{"compound": "Cs₂SnBr₃I₃", "space_group": "Fmm2, orthorhombic", "system": "biaxial ε_∥ = +2.25%, (001) plane", "method": "PET-MAD-S 1.6+D3(BJ) (machine-learned potential)", "average volume per atom [Å³/atom]": 40.0}
{"compound": "Hg₂Mg₃S₄Se", "space_group": "R3m, rhombohedral", "system": "ε_biax = +2% in the (0001) plane, all other strains zero", "method": "DFT (PBEsol)", "energy difference ΔE with respect to the unstrained lattice [meV per atom]": 7.347, "average in-plane stress (σ_xx + σ_yy)/2 (tensile > 0) [GPa]": 2.383}
{"compound": "ZnS", "space_group": "P6₃/mmc, hexagonal", "system": "initially NiAs-type", "measured": "ZnS (16-layer polytype, P63mc): volume 19.78 Å³/atom (diffraction)", "method": "DFT-LDA", "average volume per atom [Å³/atom]": 15.8}
{"compound": "Mn2HgCd", "space_group": "Fm-3m", "method": "revTPSS", "remark": "doubtful: it includes the strain energy of another functional's geometry", "E_form [eV/atom]": 0.21}
{"compound": "KNaPt₄Se₃S₃", "space_group": "Cm, monoclinic", "method": "PW91", "calculated direct band gap [eV]": 1.014}
{"compound": "Sn2Si3Ge5", "space_group": "Imm2", "system": "-2% biaxial strain in the (001) plane", "method": "GFN1-xTB (tight binding)", "energy difference ΔE with respect to the unstrained lattice [meV per atom]": 6.324, "average in-plane stress (σ_xx + σ_yy)/2 (tensile > 0) [GPa]": -2.069}
{"compound": "KTiOSe", "space_group": "Pmm2, orthorhombic", "system": "biaxial ε_∥ = +0.75%, (100) plane", "method": "DFT (PBEsol)", "density of states within about 0.2 eV of the Fermi energy [states/eV per atom]": 0.539, "average Fermi velocity [10⁵ m/s]": 1.993, "spin polarisation near the Fermi level [%]": 95.48, "largest on-site spin moment [μB]": 0.572, "energy difference ΔE with respect to the unstrained lattice [meV per atom]": 0.599, "average in-plane stress (σ_xx + σ_yy)/2 (tensile > 0) [GPa]": 0.723}
{"compound": "Ni₃AgCu₂Bi₂", "space_group": "Pmm2, orthorhombic", "system": "under uniaxial strain of -2.4% in the [010] direction", "method": "DFT (PBE)", "density of states within about 0.2 eV of the Fermi energy [states/eV per atom]": 0.640, "energy difference ΔE with respect to the unstrained lattice [meV per atom]": 1.423, "applied uniaxial stress (σ > 0 for tension) [GPa]": -0.996}
{"compound": "GeSiN₂O", "space_group": "Cc, monoclinic", "system": "biaxial ε_∥ = -3%, (010) plane", "method": "HSE06@PBE", "calculated electronic band gap [eV]": 5.76}
{"compound": "ScCu₂InO₄", "space_group": "P2/m, monoclinic", "method": "MACE-MPA-0 (machine-learned potential)", "shear modulus (VRH average) [GPa]": 34.83, "aggregate Young's modulus Y (VRH) [GPa]": 95.24}
{"compound": "YTiFe₂Co₂", "space_group": "Imm2, orthorhombic", "system": "with the lattice vectors of YHfFe₂Co₂", "method": "DFT (PBE)", "remark": "doubtful", "average nearest-neighbour interatomic distance [Å]": 2.592, "mean bond length between the Ti site and its 16 nearest neighbours [Å]": 2.967}
{"compound": "beta-GaSe", "space_group": "P63/mmc", "measured": "smallest direct gap 1.97 eV (powder, diffuse reflectance)", "method": "PBE+D3(BJ)", "calculated direct band gap [eV]": 0.848}